DFT results

Within DFT (PBE), RuIrNi$_{2}$Si$_{8}$ (P4/mmm) is found to have a cell volume per atom of 14 Å³/atom.
ordered InGa$_{0.5}$Al$_{0.5}$O$_{3}$ (Cm) (+4.5% biaxial strain in the (001) plane) was studied in HSE06@PBE, where its calculated lowest direct bandgap equals 3.024 eV.
Within PBE+U, Ca4Fe2O7 (Cmce) is found to have a net magnetic moment μ of 0.0 μB/atom.
Rb$_{2}$MnSe$_{2}$ (Ibam) (+2.4% biaxial strain in the (100) plane) was studied in DFT (PBE), where its lattice parameter a equals 7.221 Å, its cell length b equals 14.23 Å, its cell parameter along the c axis equals 6.858 Å, its calculated density equals 3.618 g/cm³, its average distance from each atom to its closest neighbor equals 2.989 Å and its shortest Mn nearest-neighbour distance equals 2.587 Å. Experiment gives Rb2MnSe2 (Ibam) a = 7.352, b = 13.711, c = 6.574 Å (diffraction, on the paper's own axes).
ordered In$_{0.2}$Al$_{0.8}$P (R3m) (-3% uniaxial strain along [0001]) was studied in DFT (PBE), where its average transverse strain equals 0.666 %.
AlNbO$_{4}$ (Pnc2) was studied in DFT (r2SCAN), where its lowest Γ-point phonon frequency excluding acoustic modes (imaginary reported as negative) equals 147.8 cm⁻¹.
HfTi$_{3}$VN$_{5}$ (R3m) was studied in SevenNet-l3i5 (machine-learned potential), where its polycrystalline shear modulus in the Voigt-Reuss-Hill approximation equals 115.2 GPa, its E$_{VRH}$ equals 303.3 GPa, its c$_{11}$ equals 411.2 GPa, its c$_{12}$ equals 193.6 GPa, its c$_{13}$ equals 212.6 GPa and its c$_{33}$ equals 424.2 GPa.
HfTa3C4 (Pm-3m) (+3% biaxial strain in the (111) plane, other dimensions held) was studied in DFT (PBE) (remark: without LO-TO splitting), where its maximum zone-center phonon frequency (no LO-TO splitting) equals 599 cm⁻¹.
Within DFT (PBEsol), rock-salt NaBr (Fm-3m) is found to have a cell volume per atom of 26 Å³/atom. Experimentally, it has a volume of 26.65 Å³/atom (305 K, diffraction).
Within DFT (PBEsol), ZnMn$_{2}$Se$_{4}$ (Fd$\bar{3}$m) (+1.5% uniaxial strain along [001]) is found to have a calculated density of 5.688 g/cm³, an average distance from each atom to its closest neighbor of 2.456 Å, a shortest Mn nearest-neighbour distance of 2.519 Å, a longest Mn–X distance (X = first-shell neighbor) of 2.541 Å and an average transverse strain of -0.574 %.
Within DFT (PBEsol), Ni$_{2}$SeO (P4/mmm) (at 2.5 GPa) (remark: doubtful) is found to have a largest on-site spin moment of 0.000 μ_B.
Within DFT-LDA, TaMo$_{3}$S$_{8}$ (P$\bar{6}$m2) (-0.5% biaxial strain in the (0001) plane) is found to have an electronic DOS in a window of about ±0.4 eV centered on the Fermi energy of 0.173 states/eV per atom.
ordered In$_{0.5}$Ga$_{0.5}$As$_{0.5}$Sb$_{0.5}$ (R3m) (at 6 GPa) was studied in mBJ, where its calculated lowest direct bandgap equals 0.872 eV.
Within DFT (PBEsol), PdAuSn$_{8}$ (C222) (+2% biaxial strain in the (001) plane) is found to have an electronic DOS in a window of about ±0.2 eV centered on the Fermi energy of 0.467 states/eV per atom.
TaNbS$_{5}$ (I4mm) was studied in DFT (PBEsol), where its cell volume per atom equals 34 Å³/atom.
GaAl3O6 (R3) was studied in DFT (PBEsol), where its lattice parameter a equals 4.832 Å, its cell parameter along the c axis equals 13.12 Å, its calculated density equals 4.631 g/cm³ and its average distance from each atom to its closest neighbor equals 1.873 Å.
Within PBE+D3(BJ), Janus SnSSe (P3m1) (at 1 GPa) is found to have a lowest Γ-point phonon frequency excluding acoustic modes (imaginary reported as negative) of 146.7 cm⁻¹.
Within DFT (PBE), ordered NiGe$_{0.25}$Si$_{0.75}$ (Pm) (+0.75% shear strain between [100] and [001]) is found to have an electronic DOS in a window of about ±0.2 eV centered on the Fermi energy of 0.300 states/eV per atom, an E$_{strained}$ − E$_{unstrained}$ of 0.276 meV per atom and a τ$_{shear}$ of 0.933 GPa.
Ca$_{2}$Cu$_{6}$P$_{5}$ (I4/mmm) was studied in DFT (PBE), where its calculated band-gap energy equals 0.0 eV. Experiment gives it a band gap of 0 eV (a metal, no gap).
ordered Mg$_{0.5}$Zn$_{0.5}$O (P3m1) (P3m1 order with 33% unlike pairs) was studied in rigid-ion Morse (force field), where its cell volume per atom equals 12 Å³/atom.
Within MEAM (force field), Mn$_{2}$CoNi (P2/m) (+2.4% biaxial strain in the (001) plane, other dimensions held) is found to have an E$_{strained}$ − E$_{unstrained}$ of 15.27 meV per atom and a mean in-plane stress (negative in compression) of 8.215 GPa.
Within vdW-DF-C09, HfTiN (Cmmm) (-1.5% biaxial strain in the (001) plane) is found to have an electronic DOS in a window of about ±0.2 eV centered on the Fermi energy of 0.452 states/eV per atom.
ordered ZnS$_{0.75}$Te$_{0.25}$ (Cm) (at 4 GPa) was studied in DFT (PBEsol) (remark: doubtful), where its hole eff. mass (directional harmonic avg.) equals 0.340 m_0.
Ta$_{4}$C$_{3}$N (Pm$\bar{3}$m) was studied in PET-OMAD-S (machine-learned potential), where its polycrystalline shear modulus in the Voigt-Reuss-Hill approximation equals 152.0 GPa, its E$_{VRH}$ equals 391.9 GPa, its c$_{11}$ equals 672.2 GPa, its c$_{12}$ equals 127.5 GPa, its c$_{44}$ equals 100.7 GPa and its Poisson's ratio (Voigt–Reuss–Hill average) equals 0.289.
Within DFT (PBE), MoTiK$_{2}$O$_{6}$ (P4/mmm) (pressurized to 10 GPa) is found to have a cell volume per atom of 12 Å³/atom.
InCuO (Aem2) (-1.5% uniaxial strain along [100]) was studied in DFT (PBEsol) (remark: doubtful), where its uniaxial stress σ (positive in tension) equals -0.275 GPa.
CoGe (Pm$\bar{3}$m) was studied in DFT-LDA, where its cell volume per atom equals 12 Å³/atom.
K$_{2}$PtC$_{2}$ (P$\bar{3}$m1) was studied in DFT (PBE) (remark: without LO-TO splitting), where its maximum zone-center phonon frequency (no LO-TO splitting) equals 1782 cm⁻¹. As measured, it has a highest zone-centre phonon of 1840 cm⁻¹ (powder, Raman).
ordered Ge$_{0.125}$Si$_{0.875}$C (P3m1) (+1% uniaxial strain along [0001]) was studied in r²SCAN+rVV10, where its cell volume per atom equals 11 Å³/atom.
Within DFT (PBE), AsInS2Te (Imm2) (remark: doubtful: the gap is so narrow that the bands may be inverted) is found to have a hole eff. mass (directional harmonic avg.) of 0.430 m_0.
Within DFT (PBE), In$_{2}$GaN$_{3}$ (Cmc2$_{1}$) is found to have a calculated density of 6.523 g/cm³, an average distance from each atom to its closest neighbor of 2.043 Å, a lattice parameter a of 10.39 Å, a cell length b of 5.994 Å, a cell parameter along the c axis of 5.581 Å and an average Ga-site bond length (4 nearest neighbors) of 1.978 Å.
Within DFT (PBEsol), ordered Cd$_{0.8}$Zn$_{0.2}$Se (I$\bar{4}$m2) is found to have a calculated band-gap energy of 0.6 eV.